Calculated properties

Formula & Symmetry & Case & Functional & Remark & net magnetization [μ_B/atom] & measured \\
\hline
CuCo3Al2 & P4/mmm & - & optB86b-vdW & - & 0.1 & - \\
Fe & P6/mmm & (11-20) facet, 7.6 Å thick film & r²SCAN & - & 2.8 & - \\
MnFe7 & Cmmm & - & r²SCAN & - & 2.8 & - \\
Co2ZnAl3 & P4/mmm & - & r²SCAN & - & 0.2 & - \\
Ti4IrCu & - & (110) film, about 8 Å thick, with Au for the outermost Cu & HSE & - & 0.2 & - \\
Cs2IrCl4Br2 & I4/mmm & (101) facet, 11.9 Å thick film & HSE & - & 0.1 & - \\
Fe4IrAl5 & P4/mmm & (110) facet, 4.1 Å thick film & HISS & - & 1.1 & - \\
CeAu4ZnGa & I-4m2 & - & DFT-LDA & - & 0.1 & - \\
FeRu4CoAl6 & Amm2 & - & HSEsol & not the ground state & 0.3 & - \\
DyTiGe & - & (001)-oriented film, ~8 Å thick, outermost Dy replaced by Sc & HLE17 & - & 0.3 & - \\
YFeB & P4/nmm & - & rev-vdW-DF2 & - & 0.2 & - \\
Fe6InGe & P4/mmm & - & r²SCAN & - & 1.9 & - \\
B1 NpTe & - & - & GGA-PBEsol & - & 2.2 & - \\
PtNiAl2 & - & (110) film, about 8 Å thick, with Fe for the outermost Al & r²SCAN & - & 1.0 & - \\
CoNi2Cu2Al5 & P4mm & (110) facet, 6.1 Å thick film & r²SCAN & - & 0.1 & - \\
UCuAs2 & P4/nmm & - & GGA-PBEsol & - & 0.5 & saturation moment per atom = 0.3175 μB (single crystal, magnetisation) \\
FeRh4ZnSnPb & I-4m2 & - & vdW-DF-cx & - & 0.5 & - \\
CrAg3S4 & Fmm2 & - & OFR2 & - & 0.1 & - \\
Nb8Co & I4/mmm & (100) facet, 9.6 Å thick film & HSE & - & 0.3 & - \\
FeGa2Al6 & - & (10-10) film, about 12 Å thick (on the ordered crystal's own axes), with In for the outermost Al & r²SCAN & - & 0.1 & - \\
IrNi5Cu2 & Immm & - & r²SCAN & - & 0.4 & - \\
NbMnIrAl & F-43m & (110) facet, 10.7 Å thick film & HISS & - & 0.4 & - \\
FeGeOS & P212121 & (010) facet, 7.2 Å thick film & HSE & - & 0.8 & - \\
MnCoPtAl & F-43m & - & GAM & - & 1.3 & - \\
Ta2Rh2In & - & (001)-oriented film, ~8 Å thick, indexed on the ordered crystal's axes, outermost Ta replaced by V & MS-PBEl & - & 1.0 & - \\
Fe2CuAl3 & P4/mmm & (110) facet, 4.1 Å thick film & r²SCAN & - & 0.9 & - \\
Cs2NaFeCl6 double perovskite & Fm-3m & (110) facet, 7.3 Å thick film & r2SCAN+rVV10 & - & 0.5 & - \\
Sr2Fe2OSe2F2 & I4/mmm & (100) facet, 6.0 Å thick film & HSEsol & doubtful: the result may owe much to the strain of another method's geometry & 0.8 & - \\
Ba2CaFeO6 & Fm-3m & (110) facet, 8.7 Å thick film & r²SCAN & - & 0.4 & - \\
CoPtNi2Al4 & P4mm & (110) surface, 8.1 Å film & GGA-PBEsol & - & 0.0 & - \\
MnRuNiAl & F-43m & (110) surface, 6.2 Å film & GGA-PBEsol & - & 0.8 & - \\
Cs4IrO4 & C2/m & (010) facet, 13.3 Å thick film & HSE & - & 0.3 & - \\